Computed values

double perovskite cesium sodium iron chloride (No. 225) / r²SCAN+U+rVV10 / theoretical minimum vertical gap between the valence and conduction bands: 2.33 eV [lab value: band gap = 2.07 eV]
tetragonal bismuth vanadium oxide (Bi₂VO₅) (No. 107) / r²SCAN+rVV10 / signed distance to the hull of all other phases (positive above): 81 meV/atom
orthorhombic ScH₂(BH₄) (No. 50) / r2SCAN / E_f: -0.34 eV atom⁻¹
alpha-vanadium pentoxide (No. 59) / HSE06 / theoretical minimum vertical gap between the valence and conduction bands: 3.63 eV [lab value: smallest direct gap = 2.3 eV (powder, diffuse reflectance)]